DFT results

HSEsol run on BaAgAlF6 in P312, at 3 GPa finished: calculated minimum vertical band gap = 4.989 eV, median optical transition energy = 16.56 eV
vdW-DF-cx run on tin monosulfide (SnS) in No. 187 finished: elastic stiffness c13 = 44.16 GPa, elastic stiffness c33 = 152.2 GPa, elastic stiffness c44 = 23.09 GPa, Poisson's ratio (Hill) = 0.355, longitudinal sound velocity vl (polycrystalline) = 3.788 km/s, transverse wave speed cT in a polycrystalline solid = 1.798 km/s; vs experiment: SnS (Pnma): Poisson's ratio = 0.37 (ultrasonic pulse echo), longitudinal speed of sound = 3715 m/s (ultrasonic pulse echo), transverse speed of sound = 1701 m/s (ultrasonic pulse echo)
PET-MAD-S 1.6+D3(BJ) (machine-learned potential) run on InGaAlTe3 in Cm, +2.4% biaxial strain in the (001) plane finished: energy relative to the unstrained structure = 6.273 meV/atom, ⟨σ∥⟩ (tension positive) = 1.179 GPa
r²SCAN+rVV10 run on MoSeTe in No. 156 finished: density ρ = 7.276 g cm⁻³, average nearest-neighbor distance = 2.606 Å, unit cell dimension a = 3.404 Å, unit-cell edge length c = 6.878 Å, average nearest-neighbor distance at the 6-coordinate Mo site = 2.642 Å
GGA-PBEsol run on Si2N2O in Cmc21 finished: mh* (harmonic average over directions) = 2.333 m0
WC run on WMnFeAl in F-43m finished: cell volume per atom = 12 Å³/atom
r²SCAN+rVV10 run on Pb5S2I6 in No. 12 finished: unit cell dimension a = 14.44 Å, b-axis length = 4.457 Å, unit-cell edge length c = 14.67 Å, density ρ = 6.616 g cm⁻³, average nearest-neighbor distance = 3.007 Å, interaxial angle β in the conventional cell = 98.06 degrees; vs experiment: a = 14.338, b = 4.437, c = 14.552 Å (single crystal, single-crystal X-ray diffraction, on the paper's own axes), density = 6.79 g/cm³ (X-ray density)
HSE06+D3(BJ) run on C7H5NTe5 in No. 2 (remark: doubtful: the cells may differ in a second way, such as a distortion that only some of them made, so their differences needn't come from the stated change) finished: me* = 1.14 m0
r²SCAN+D3(BJ) run on AuS2TaO7 in No. 63, in the AgS2TaO7 lattice finished: calculated band-gap energy = 1.7 eV
SCAN run on PtRh4 in No. 87 finished: DOS within ~0.2 eV of EF = 1.360 states/eV per atom
HSE06 run on ScPb2TaO6 in No. 127 finished: calculated minimum vertical band gap = 2.856 eV
OFR2 run on VMn2Ge in P4/mmm, +2.4% biaxial strain in the (100) plane (remark: doubtful) finished: calculated band-gap energy = 0.0 eV
SevenNet-l3i5 (machine-learned potential) run on Mg2AgF5 in Cmcm finished: cell volume per atom = 13 Å³/atom
HSE06+D3(BJ) run on Ti4Se5S3 in Pm finished: cell volume per atom = 20 Å³/atom
HSE06 run on ordered In0.5Ga0.5P in No. 156, biaxially strained by -3% in the (0001) plane finished: cell volume per atom = 22 Å³/atom
LDA run on TaTiAl10 in R-3, -1.5% biaxial strain in the (11-20) plane finished: DOS within ~0.4 eV of EF = 0.447 states/eV per atom
r²SCAN run on LaZrAgN in No. 63 finished: E_f = -1.1 eV/atom
vdW-DF-cx run on Mg2HgZnTe4 in No. 8 finished: me* = 0.10 m0
GGA-PBEsol run on LaCuCdAs2 in P3m1 finished: cell volume per atom = 22 Å³/atom
DD-r²SCANH run on Ga7AlSe5S3 in P3m1 finished: calculated minimum vertical band gap = 2.593 eV
GAM run on Y6SiGe5 in C2 finished: cell volume per atom = 22 Å³/atom
r²SCAN run on Pb3SnMgTe5 in No. 160, uniaxial strain ∥ [11-20]: -2% finished: mean lateral strain ε_lat = 0.740 %
vdW-DF3-opt2 run on NaHg2InS4 in Cm finished: calculated minimum vertical band gap = 0.314 eV
r²SCAN+D3(BJ) run on C10H8Br2F2Sb2Pt in P-1, +2% biaxial strain in the (100) plane, other dimensions held finished: energy relative to the unstrained structure = 1.210 meV/atom, ⟨σ∥⟩ (tension positive) = 0.685 GPa
r²SCAN+D3(BJ) run on SiSeS in No. 57, Pbcm ordered phase, 33% dissimilar pairs finished: cell volume per atom = 26 Å³/atom
r²SCAN run on ZrMnZn3Hg in No. 160, uniaxial strain ∥ [0001]: +0.8% (remark: doubtful) finished: energy relative to the unstrained structure = 0.347 meV/atom, tension-positive uniaxial stress = 0.648 GPa
rVV10 run on C10H8Cl2CuI2N2 in No. 2, +1.5% strain along the [100] axis, no transverse cell relaxation finished: calculated band-gap energy = 0.6 eV
PET-OMat-S (machine-learned potential) run on Ir4Rh2NiAl7 in C2/m finished: cell volume per atom = 13 Å³/atom
TM run on V4S6TeSe in P1 (remark: doubtful: it includes the strain energy of another functional's geometry) finished: E_f = -0.9 eV/atom
rVV10 run on Ga5Sb3N7As in No. 156, in the Ga5Al3N7As lattice finished: calculated band-gap energy = 0.0 eV
MACE-MPA-0 (machine-learned potential) run on YIr2In in No. 194 finished: G_Hill = 40.74 GPa, VRH Young's modulus = 110.7 GPa, elastic stiffness c11 = 179.2 GPa, elastic stiffness c12 = 115.7 GPa, elastic stiffness c13 = 101.2 GPa, elastic stiffness c33 = 177.6 GPa
GGA-PBEsol run on SnGe4S3Te2 in R3m, +0.8% biaxial strain in the (0001) plane finished: cell volume per atom = 23 Å³/atom